Computed values

Calculations on Be5Cu (F-43m) (lattice parameters set to Be5Pd values) with r2SCAN meta-GGA yield a mean distance to the nearest neighbour of 2.234 Å and a mean distance from the Cu site to its 16 nearest neighbours of 2.505 Å. With DFT (PBEsol), we obtain for K2HgSnSe4 (I-42m) (under an applied pressure of 2 GPa) a static permittivity of 11.6. Calculations on In4Al2As3Sb3 (P3m1) with MACE-MPA-0 (machine-learned potential) (remark: without LO-TO splitting) yield a top optical phonon of 321 cm-1. With DFT (PBEsol), we obtain for CaAlGaPo4 (I222) (remark: without LO-TO splitting) a top optical phonon of 278 cm-1. With r2SCAN+rVV10, we obtain for RbRhF6 (R-3m) a net moment of 0.25 μB/atom. Calculations on Ti2V3Mn (R-3m) with r2SCAN meta-GGA yield a volume of 14.1 Å³/atom. Calculations on HgHfCl6 (R-3) (+3% uniaxial strain along [0001]) with DFT (PBEsol) yield an energy relative to the unstrained cell of 2.414 meV/atom and a uniaxial stress, positive in tension of 1.034 GPa. Calculations on Ba2MgS3 (P-3m1) with HSE06 hybrid DFT yield an energy of formation of -1.94 eV/atom. With DFT-LDA, we obtain for MnPt2 (Immm) (remark: not the ground state) a net moment of 1.13 μB/atom. Calculations on Pb3SnSTe3 (R3m) with DFT-LDA yield a lowest optical phonon at the zone centre (negative if imaginary) of 24.44 cm⁻¹. Calculations on Pb4CdSTe4 (R-3m) (+1.6% biaxial strain in the (0001) plane) with HSE06 hybrid DFT yield a lattice constant a of 4.540 Å, a lattice constant c of 53.70 Å, a density of 7.712 g/cm³, a mean distance to the nearest neighbour of 3.135 Å, a shortest distance from Te to its first shell of neighbours of 3.083 Å and a longest distance from Te to its first shell of neighbours of 3.262 Å. With HSE06 hybrid DFT, we obtain for Ba2Sr2Ti2Te3Se5 (P1) a highest zone-centre vibration of the computed cell of 374.7 cm⁻¹. Calculations on CuPtF6 (R-3) with SevenNet-0 (machine-learned potential) yield a lowest optical phonon at the zone centre (negative if imaginary) of 95.99 cm⁻¹. Calculations on wurtzite beryllium monoxide (P63mc) (ε_[11-20] = +2%, uniaxial) with DFT (PBEsol) yield a volume of 7.0 Å³/atom. When unstrained BeO (P63mc) is measured, the volume is 6.90 Å³/atom (diffraction). Calculations on Ta3W2Cu (P4/mmm) with r2SCAN+D3(BJ)-ATM yield a density of states within about 0.4 eV of the Fermi level of 0.811 states/eV per atom. With r2SCAN0, we obtain for Sb2Te2Se (P21/m) a calculated smallest direct gap of 1.317 eV. Measurements on Sb2Te2Se (alloy, R-3m) find a band gap of 0.38 eV (4.2 K, infrared transmission).